We ran DFT-LDA on Pb3S2Te in I4/mmm, #139 and found that its formation energy per atom is -0.47 eV/atom.
When rock-salt RbCl (at 4.5 GPa) is calculated with r²SCAN, the calculated lowest direct band-gap energy E_dir is 6.166 eV. Experiment gives RbCl (Fm-3m) at ambient pressure a band gap of 8.3 eV.
We ran PBE+D3(BJ) on InBSb2 in P3m1, #156 (-1.6% biaxial strain in the (11-20) plane) and found that its mean Fermi velocity ⟨v_F⟩ is 4.396 10⁵ m/s.
When Li3SI in R3, #146 is calculated with PET-MAD-S 1.6 (machine-learned potential), the formation energy per atom is -1.45 eV/atom.
We ran GGA-PBEsol on In2BAl3N6 in Cm, #8 and found that its average B-site bond length (4 nearest neighbors) is 1.720 angstrom.
When Sn3Ge2SiN8 in Pm (-0.75% uniaxial strain along [100]) is calculated with GGA-PBE, the distance from nitrogen to the furthest atom in its first coordination sphere is 2.058 angstrom and the average lateral strain is 0.213 %.
When Eu2FeSb2 in P63mc, #186 is calculated with PBE+U, the a is 4.781 angstrom and the c-axis lattice parameter is 14.94 angstrom.
When YScGa4N6 in Cm, #8 (+2.4% biaxial strain in the (001) plane, other dimensions held) is calculated with GLLB-SC, the calculated bandgap is 3.74 eV.
When TaMoSSe3 in P3m1, #156 is calculated with rev-vdW-DF2, the DOS near E_F (about ±0.2 eV) is 0.437 states/eV per atom.
When Ta3CS2 in Amm2 is calculated with MACE-MPA-0 (machine-learned potential) (remark: doubtful: it relaxed to a cell whose proportions differ from the given one's by over 8%; without LO-TO splitting), the ω_max(Γ) is 444 cm⁻¹.
We ran PET-MAD-S 1.6+D3(BJ) (machine-learned potential) on SrPbBr4 in P4/nmm, #129 and found that its volume per atom is 32.1 Å³ per atom.
When CoPtGeSi in Pmn21 is calculated with r²SCAN, the DOS near E_F (about ±0.2 eV) is 0.176 states/eV per atom.
We ran PBE+D3(BJ) on TiPtS4 in P2/m, #10 (remark: doubtful: the gap is so narrow that the bands may be inverted) and found that its m_e* is 0.38 mₑ.
We ran GLLB-SC on CdZnSe2 in P3m1, #156 (on the lattice of CdZnS2) and found that its calculated bandgap is 1.90 eV. Experiment gives unstrained CdZnSe2 (alloy, F-43m) a band gap of 2.1 eV (experimental value quoted from Adachi's 2009 compilation).
When La2CH2 in I-4m2, #119 is calculated with PET-OMAD-S (machine-learned potential), the lowest zone-center optical phonon frequency (negative if imaginary) is -197.0 cm⁻¹.
We ran LAK on hcp Pt (+1.5% biaxial strain in the (0001) plane) and found that its DOS near E_F (about ±0.2 eV) is 1.924 states/eV per atom, its mean Fermi velocity ⟨v_F⟩ is 3.654 10⁵ m/s, its energy relative to the unstrained structure is 7.621 meV per atom and its half-trace of the in-plane stress tensor (compression negative) is 4.812 GPa.